Calculated properties

| Formula | Space group | System | Method | Remark | Result | observed |
|---|---|---|---|---|---|---|
| Au2NiSn | Fm-3m | - | GGA-PBEsol | - | frequency of the lowest Γ-point optical mode (negative values denote imaginary frequencies) 91.82 cm⁻¹ | - |
| GeSi3O8 | P3 | +1.6% uniaxial strain along [0001] | GGA-PBEsol | - | volume per atom 16.3 Å3/atom | - |
| LaNaI4 | Pmc21 | - | PET-MAD-S 1.6 (machine-learned potential) | - | volume per atom 40.2 Å3/atom | - |
| Mo4S7Se | P3m1 | ε_biax = -1% in the (0001) plane | optB88-vdW | - | electron effective mass 0.60 m_e | - |
| AlGaSb2 | P3m1 | - | HSE06@PBE | - | calculated energy band gap 0.79 eV | - |
| NbTaTi2N4 | R3m | - | PET-OMAD-S (machine-learned potential) | - | Hill shear modulus 143.4 GPa; Hill-averaged Young's modulus 368.3 GPa; second-order elastic constant C11 458.9 GPa; second-order elastic constant C12 156.2 GPa; second-order elastic constant C13 228.8 GPa; second-order elastic constant C33 409.8 GPa | - |
| In2B2PAs3 | Pmm2 | - | GGA-PBEsol | - | formation energy 0.17 eV/atom | - |
| Ge3SnZr2O9 | Cmmm | at 12 GPa | optB88-vdW | - | electron effective mass 0.39 m_e | - |
| Mn3Ta3Sb2 | Pmm2 | - | PET-OMat-S (machine-learned potential) | - | bulk elastic modulus 102 GPa | - |
| NiSBr | - | sheet, +6% uniaxial strain along a shortest lattice vector, other dimensions held | LDA | - | mean nearest-neighbor separation 2.296 Å; distance between the outermost atomic planes 5.102 Å; distance from sulfur to the closest atom in its first coordination shell 2.249 Å; maximum distance from S to its first-shell neighbors 2.314 Å | - |
| YF3 | Fm-3m | - | GGA-PBE | - | electron effective mass 0.90 m_e | - |
| Ba2LaNbO6 | C2/m | +1.5% uniaxial strain along [001] | GGA-PBE | - | volume per atom 16.6 Å3/atom | unstrained Ba2LaNbO6 (C2/m): volume = 16.10 Å³/atom (diffraction) |
| BiCl3 | - | sheet, -1.6% uniaxial strain in its plane, at right angles to a shortest lattice vector | LDA | - | E(ε) − E(0) 0.174 meV per atom; uniaxial stress (tension positive) -0.067 N/m | - |
| cubic antiperovskite Ba3NAs | - | - | r²SCAN | without LO-TO splitting | maximum zone-center phonon frequency (no LO-TO splitting) 117 cm⁻¹ | - |
| Ba2HfZrO6 | P4/mmm | - | LAK | - | volume per atom 15.0 Å3/atom | - |
| polar orthorhombic hafnium oxide | Pca21 | ε_biax = +1.5% in the (001) plane | CHGNet 0.3.0 (machine-learned potential) | - | E(ε) − E(0) 4.588 meV per atom; ⟨σ∥⟩ (tension positive) 4.146 GPa | - |
| Ba2F2ClI | P4mm | - | GGA-PBEsol | - | cell parameter a 4.406 Å; lattice parameter c 8.087 Å; calculated density 5.025 g cm⁻³; mean nearest-neighbor separation 2.868 Å; distance from iodine to the closest atom in its first coordination shell 3.534 Å; maximum distance from I to its first-shell neighbors 4.544 Å | - |
| NbTa2N3 | P-6 | - | WC | - | electronic density of states near the Fermi level (within about 0.2 eV) 0.113 states/eV per atom | - |
| AlB2N3 | P3m1 | - | rev-vdW-DF2 | doubtful: the cell's symmetry or starting geometry may have kept it from a lower structure | electronic density of states near the Fermi level (within about 0.4 eV) 0.197 states/eV per atom | - |
| A15 GaMo3 | Pm-3n | - | r²SCAN | - | electronic density of states near the Fermi level (within about 0.2 eV) 0.431 states/eV per atom | - |
| MnPS4 | C2/m | - | rVV10 | - | formation energy -0.46 eV/atom | - |
| GeHfO4 | P21 | - | GGA-PBE | - | calculated density 3.410 g cm⁻³; mean nearest-neighbor separation 1.782 Å; cell parameter a 6.008 Å; unit cell dimension b 9.801 Å; lattice parameter c 6.014 Å; angle β between the conventional lattice vectors a and c 119.9 degrees | - |
| AlPbSiH | P3m1 | - | rVV10 | - | frequency of the lowest Γ-point optical mode (negative values denote imaginary frequencies) -53.28 cm⁻¹ | - |
| PbSiGe2 | P3m1 | ε_biax = +1.5% in the (0001) plane | LDA | doubtful | mean Fermi speed 3.550 10⁵ m/s | - |